In the lab, unstrained Sr2TiO4 (Ruddlesden-Popper n=1, I4/mmm) shows a static permittivity of 37.4 (ceramic, 300 K, dielectric measurement). When Ruddlesden-Popper distrontium titanate in I4/mmm, #139 (+1.2% shear strain between [110] and [001]) is calculated with GGA-PBEsol, the static relative permittivity is 63.2.
When KYTe2 in P-3m1 is calculated with GGA-PBEsol, the static relative permittivity is 13.5.
When LiLu2NbO6 (lithium lutetium niobium oxide) in R3, #146 is calculated with GGA-PBEsol, the static relative permittivity is 17.1.
We ran r²SCAN on NaZn2GaO4 (sodium zinc gallium oxide) in I-42m, #121 and found that its static relative permittivity is 7.4.
We ran GGA-PBEsol on Zr3SiO8 in I-42m and found that its static relative permittivity is 22.4.
When Sr4AlGa3O10 (strontium aluminum gallium oxide) in Fmm2, #42 (on the lattice of Ca4AlGa3O10) is calculated with GGA-PBEsol, the static relative permittivity is 10.1.
We ran GGA-PBEsol on Cu4TiSe4 (copper titanium selenide) in I-42m, #121 and found that its static relative permittivity is 11.9.
We ran GGA-PBEsol on KO in C2/m and found that its static relative permittivity is 5.9.
We ran r²SCAN on MgB2C2 in Pnnm, #58 (+5.4% shear strain between [010] and [001]) and found that its static relative permittivity is 12.2.
As measured, CaSnO3 (perovskite, Pnma) has a static permittivity of 14 (ceramic, 293 K, at 1 MHz). When CaSnO3 in Cmcm is calculated with r²SCAN+D3(BJ)-ATM, the static relative permittivity is 12.3.
We ran r²SCAN on Be3ZnSeTe3 in R3m, #160 and found that its static relative permittivity is 9.0.
Experiment gives unstrained LuTaO4 (M'-type fergusonite, P2/a, P2/c) a static permittivity of 16.2 (ceramic, 300 K, infrared reflectivity fit). We ran r²SCAN on M'-type lutetium orthotantalate (-1.2% biaxial strain in the (100) plane) and found that its static relative permittivity is 17.0.
We ran SG4 on GaAlS2Se in Cm (+1% biaxial strain in the (100) plane) and found that its static relative permittivity is 9.4.
When CaLu2O4 (calcium lutetium oxide) in Fd-3m, #227 is calculated with GGA-PBEsol, the static relative permittivity is 14.0.
We ran GGA-PBEsol on intermetallic MgTiRhTl in F-43m, #216 (remark: doubtful) and found that its static relative permittivity is 44.5.
When NaLuS2 in R-3m (+3% biaxial strain in the (0001) plane, other dimensions held) is calculated with GGA-PBEsol, the static relative permittivity is 15.0.